DFT results

[DFT-PBEsol] CrWCl5F (space group P1) (remark: not the ground state): net magnetization = 0.18 μB/atom
[DFT-PBEsol] FePt2Hg (space group P4/mmm), in the unit cell of FePt2Zn: net magnetization = 0.84 μB/atom
[v2-sregTM] Gd2MnFe2 (space group Immm) (remark: doubtful: the cells may be in different spin or electronic states, so their differences needn't come from the stated change): net magnetization = 2.18 μB/atom
[AM05] Pt3Ni2Au (space group P4/mmm): net magnetization = 0.37 μB/atom
[TM] CoNiHg2 (space group P4/mmm) (remark: not the ground state): net magnetization = 0.39 μB/atom
[DFT-PBEsol] VFe3 (space group Pm-3m), +1% uniaxial strain along [111], other dimensions held (remark: doubtful): net magnetization = 0.68 μB/atom
[DFT-PBEsol] AuFeO2 (space group R-3m) (remark: doubtful: it relaxed to a cell whose proportions differ from the given one's by over 8%): net magnetization = 0.26 μB/atom
[DFT-PBEsol] Mn4Al3Si (space group P4/mmm), +2.25% (001) biaxial strain, out-of-plane dimension fixed: net magnetization = 0.78 μB/atom
[BLYP] PdPt5Fe2 (space group I4/mmm) (remark: not the ground state): net magnetization = 1.06 μB/atom
[DFT-r2SCAN] Cu4MnSe4 (space group I-42m), at 16 GPa: net magnetization = 0.36 μB/atom
[DFT-PBEsol] NiCd2Zn3O6 (space group R3): net magnetization = 0.17 μB/atom
[PBEsol+U] EuNi3 (space group R-3m): net magnetization = 1.71 μB/atom
[DFT-r2SCAN] Sc2NbVO7 (space group Cm): net magnetization = 0.18 μB/atom
[DFT-HSE06] rhombohedral LaNiO3: net magnetization = 0.20 μB/atom
[DFT (LDA)] HfV2S4Se2 (space group P-3m1): net magnetization = 0.13 μB/atom
[DFT-PBEsol] KTbS2 (space group R-3m): net magnetization = 1.50 μB/atom
[PBEsol+U] SrCu3O4 (space group Cmmm): net magnetization = 0.29 μB/atom
[DFT-PBEsol] Co2MnAl (space group P4/mmm): net magnetization = 1.01 μB/atom; vs measured: Co2MnAl (L2_1 Heusler, Fm-3m): saturation moment per atom = 1.01 μB
[DFT-PBEsol] Ti2Au3Ag (space group P4mm): net magnetization = 0.11 μB/atom
[DFT-r2SCAN] MnCo (space group Pmma): net magnetization = 0.66 μB/atom
[DFT-PBEsol] NaGdSe2 (space group R-3m), -2.4% (0001) biaxial strain, out-of-plane dimension fixed: net magnetization = 1.75 μB/atom
[DFT-PBEsol] Ni3In (space group Pm-3m): net magnetization = 0.17 μB/atom
[DFT (LDA)] FeF4 (space group Cmmm), uniaxially strained by +1.5% along [100], zero transverse strain (remark: not the ground state): net magnetization = 0.00 μB/atom
[DFT-PBEsol] NaCoF6 (space group R-3): net magnetization = 0.25 μB/atom
[DFT-PBEsol] L12 FePt3, +1.6% (001) biaxial strain, out-of-plane dimension fixed (remark: not the ground state): net magnetization = 1.08 μB/atom; vs measured: unstrained Fe0.25Pt0.75 (alloy, Fm-3m): saturation moment per atom = 0.94 μB (4.2 K, magnetization)
[DFT-r2SCAN] Ba2CuAuO4 (space group P4/mmm), -3% biaxial strain in the (100) plane: net magnetization = 0.06 μB/atom
[DFT-PBEsol] Zr4CoPd (space group P4/mmm): net magnetization = 0.07 μB/atom
[TM] FeBi2 (space group I4/mcm): net magnetization = 0.81 μB/atom
[DFT-HSE06] Y2Fe2Ga (space group Immm), in the unit cell of Y2Ru2Ga: net magnetization = 0.93 μB/atom
[optB86b-vdW+U] Eu2GaAl (space group R3m): net magnetization = 3.79 μB/atom
[WC] Cs2MoF5 (space group P4/mmm) (remark: not the ground state): net magnetization = 0.38 μB/atom
[optB88-vdW+U+SOC] VFeF6 (space group R-3): net magnetization = 0.37 μB/atom